Simulation summary

Ga<sub>6</sub>P<sub>2</sub>AsSb<sub>3</sub> [Pm, #6] by PET-MAD-S 1.6 (machine-learned potential) => volume 25 Å³/atom
zinc-blende InSb by optB86b-vdW => volume 36 Å³/atom; vs experiment: volume 34.12 Å³/atom (diffraction)
InAl<sub>5</sub>P<sub>3</sub>As<sub>3</sub> [Cm, #8] by PET-MAD-S 1.6 (machine-learned potential) => volume 23 Å³/atom
TaW<sub>3</sub>S<sub>8</sub> [Pmm2, #25], -2% equibiaxial strain in (010) by rev-vdW-DF2 => volume 18 Å³/atom
RhAuPb<sub>4</sub> [I422, #97], +1.6% strain applied along the [110] axis by GGA-PBEsol => volume 23 Å³/atom
WNb<sub>3</sub> [P4/mmm, #123], +0.8% equibiaxial strain in (100) by PW91 => volume 18 Å³/atom
PbSi<sub>2</sub>CGe<sub>2</sub> [P3m1, #156] by SevenNet-l3i5 (machine-learned potential) => volume 19 Å³/atom
NbW<sub>7</sub> [P2/m, #10] by GGA-PBEsol => volume 16 Å³/atom
ordered MnTe<sub>0.75</sub>Se<sub>0.25</sub> [R-3m, #166], +0.75% strain applied along the [0001] axis by GGA-PBEsol => volume 22 Å³/atom
CuGaSSe [Cc, #9], +2.4% equibiaxial strain in (100) by AM05+U => volume 21 Å³/atom
ordered Mg<sub>0.5</sub>Zn<sub>0.5</sub>O [P3m1, #156], -1.5% strain applied along the [11-20] axis by MACE-MPA-0 (machine-learned potential) => volume 12 Å³/atom
Au<sub>2</sub>HgSnSe<sub>4</sub> [I-42m, #121] by vdW-DF-C09 => volume 28 Å³/atom
ordered InAs<sub>0.5</sub>Sb<sub>0.5</sub> [C222, #21], -0.5% strain applied along the [100] axis by GGA-PBEsol => volume 24 Å³/atom
Fe<sub>2</sub>RhCo [P4/mmm, #123] by GGA-PBEsol => volume 12 Å³/atom
rhombohedral BiAlO<sub>3</sub>, -2.25% equibiaxial strain in (0001) by PET-OMAD-S+D3(BJ) (machine-learned potential) => volume 10 Å³/atom
PtCo<sub>3</sub>Ge<sub>2</sub>Si<sub>2</sub> [Pm, #6], +1% strain applied along the [001] axis by GGA-PBEsol => volume 13 Å³/atom
VSnS3Se [P21/m], +1.5% uniaxial strain along [001] by PBE+D3(BJ) => volume 21 Å³/atom
ordered Sn<sub>0.25</sub>Ge<sub>0.25</sub>Si<sub>0.5</sub>O<sub>2</sub> [Cmmm, #65] by PET-MAD-S 1.6+D3(BJ) (machine-learned potential) => volume 9 Å³/atom
PbF2 [Fm-3m] by GGA-PBEsol => volume 17 Å³/atom; vs experiment: volume 17.38 Å³/atom (diffraction)
AlBNP [P-6m2] by PBE+D3(BJ) => volume 14 Å³/atom
rhombohedral Sb, -0.5% strain applied along the [11-20] axis by MS2 => volume 29 Å³/atom; vs experiment: unstrained Sb (R-3m): volume 30.14 Å³/atom (diffraction)
ordered Hg<sub>0.5</sub>Zn<sub>0.5</sub>Se<sub>0.5</sub>Te<sub>0.5</sub> [P3m1, #156], +3% equibiaxial strain in (11-20) by GGA-PBEsol => volume 29 Å³/atom
hcp Cd by LDA => volume 20 Å³/atom; vs experiment: volume 21.59 Å³/atom (diffraction)
Ti [Im-3m, #229], under 2 GPa by GGA-PBE => volume 17 Å³/atom; vs experiment: Ti (Im-3m) at ambient pressure: volume 17.68 Å³/atom (298 K, diffraction)
NaLuS2 [R-3m] by PBEsol+D3 => volume 21 Å³/atom; vs experiment: volume 21.49 Å³/atom (293 K, diffraction)
ordered SnHf<sub>0.5</sub>Zr<sub>0.5</sub>O<sub>3</sub> [P4/mmm, #123] by GGA-PBEsol => volume 14 Å³/atom
rutile (TiO<sub>2</sub>), +3% equibiaxial strain in (110) by GGA-PBEsol => volume 11 Å³/atom; vs experiment: unstrained TiO2 (P42/mnm): volume 10.41 Å³/atom (diffraction)
CdGeNAs [P3m1, #156] by GGA-PBEsol => volume 19 Å³/atom
Au<sub>2</sub>SnS<sub>3</sub> [Imm2, #44] by PET-MAD-S 1.6 (machine-learned potential) => volume 24 Å³/atom
WTiO<sub>4</sub> [I-4m2, #119] by r²SCAN => volume 11 Å³/atom
CuPt-ordered InP<sub>0.5</sub>As<sub>0.5</sub> [R3m, #160] by SevenNet-l3i5 (machine-learned potential) => volume 28 Å³/atom
ordered PbS<sub>0.5</sub>Se<sub>0.5</sub> [P4/mmm, #123] by TPSS => volume 28 Å³/atom